| Formula | Space group | System | Functional | Remark | Result | measured |
|---|---|---|---|---|---|---|
| MgZnO2 | R3m | (11-20) surface, 6.5 Å film | r²SCAN | - | mean nearest-neighbour distance 1.902 Å; geometric slab thickness excluding atomic radii 4.879 Å; shortest interatomic distance 1.852 Å | - |
| TaSe2 | - | Sb on the Ta site (Sb_Ta) in a sheet, 25% Sb substitution | GGA-PBE | doubtful | workfunction 5.52 eV | - |
| (001)-oriented GaAu surface | Pnma, No. 62 | 12.7 Å thick film | GGA-PBEsol | - | E_surf 1.10 J m⁻² | - |
| (11-20)-oriented Al2La2I surface | P63/mmc, No. 194 | 8.7 Å thick film | r2SCAN+SOC | - | average DOS within approximately ±0.2 eV of the Fermi level 0.657 states/eV per atom | - |
| Ti2AgNaRb2O6 | C2, No. 5 | - | r²SCAN | doubtful | hole effective mass mh* harmonically averaged over directions 4.295 mₑ | - |
| (110)-oriented zinc-blende GaP surface | - | 21.1 Å thick film | HSE | - | ionization potential 5.77 eV | ionisation energy = 5.95 eV ((110) face) |
| (100)-oriented Ti3CN2 surface | C2/m, No. 12 | 13.5 Å thick film | r²SCAN | - | computed bandgap energy 0.00 eV | - |
| VNbTa4C2N4 | P3m1, No. 156 | - | GGA-PBEsol | doubtful: it includes the strain energy of another functional's geometry | ΔH_mix relative to Ta2NbCN2 (P3m1) and Ta2VCN2 (P3m1) 4.820 meV/atom | - |
| orthorhombic TiNiSi | Pnma | (100) surface, 12.3 Å film | DFT-LDA | - | workfunction 4.68 eV | - |
| InAgAu3 | P3m1, No. 156 | neutral In-on-Au antisite defect (In_Au) (next to 3 Ag, 6 Au and 2 In), 30-atom supercell, referenced to the pure elements | GGA-PBE | - | defect formation enthalpy ΔHf -0.02 eV | - |
| MoSSe | P63mc | - | PBE+D3(BJ) | - | a 3.212 Å; c 12.37 Å; mass density 6.221 g/cm3; mean nearest-neighbour distance 2.444 Å; average interlayer distance d 6.185 Å | - |
| ordered WSe1.5S0.5 | Cm, No. 8 | ultrathin sheet, thickness of 2 layers | HSE06@PBE | - | ionization potential 5.20 eV | - |
| Ta2O5 | Cmmm, No. 65 | Sn on the Ta site (Sn_Ta), 1/8 substitution | GGA-PBEsol | - | computed width of the largest electronic gap close to EF 2.333 eV; computed occupied-unoccupied gap 0.000 eV | undoped Ta2O5 (phase not stated): band gap = 4.0 eV |
| (001)-oriented SnS2 surface | Fd-3m, No. 227 | 10.5 Å thick film | GGA-PBE | - | electron affinity 5.10 eV | SnS2 (2H polytype, hexagonal layered, P-3m1): electron affinity = 4.16 eV (single crystal, (001) face, 300 K, IPES and XPS secondary electron cut-off) |
| (100)-oriented FeNi3 surface | I4/mmm, No. 139 | 7.0 Å thick film | PET-OMat-S (machine-learned potential) | - | E_surf 2.47 J m⁻² | - |
| MoTiN2 | P-6m2, No. 187 | Sb on the Mo site (Sb_Mo), 25% Sb substitution | LDA (VWN) | - | average DOS within approximately ±0.4 eV of the Fermi level 0.425 states/eV per atom | - |